Calculated properties

Formula & Symmetry & Case & lab value & Method & Remark & Top optical phonon [cm⁻¹] \\
\hline
TiSiC$_{2}$ & P6$_{3}$mc, no. 186 & - & - & GGA-PBEsol & without LO-TO splitting & 790 \\
Na$_{2}$PtO$_{2}$ & Immm, no. 71 & (001) plane strained biaxially by -1.2% & - & GGA-PBE & without LO-TO splitting & 532 \\
Al$_{2}$NP & P3m1, no. 156 & (0001) plane strained biaxially by +2.4% & - & PET-OMat-S (machine-learned potential) & without LO-TO splitting & 627 \\
Zn$_{2}$CdO$_{3}$ & Cmc2$_{1}$, no. 36 & +3% equibiaxial strain in (001), other strain components zero & - & GGA-PBE & without LO-TO splitting & 458 \\
HfSnO4 & Cmmm & -0.5% uniaxial strain along [001] & - & GGA-PBE & without LO-TO splitting & 740 \\
ZnSiN$_{2}$ & P$\bar{6}$m2, no. 187 & - & - & r²SCAN+D3(BJ) & without LO-TO splitting & 634 \\
TiTaGe$_{2}$Si$_{2}$ & F222, no. 22 & - & - & PET-OMAD-S (machine-learned potential) & without LO-TO splitting & 371 \\
zinc-blende GaN & F$\bar{4}$3m, no. 216 & - & highest zone-centre phonon 552 cm⁻¹ & PBE+D3 & without LO-TO splitting & 530 \\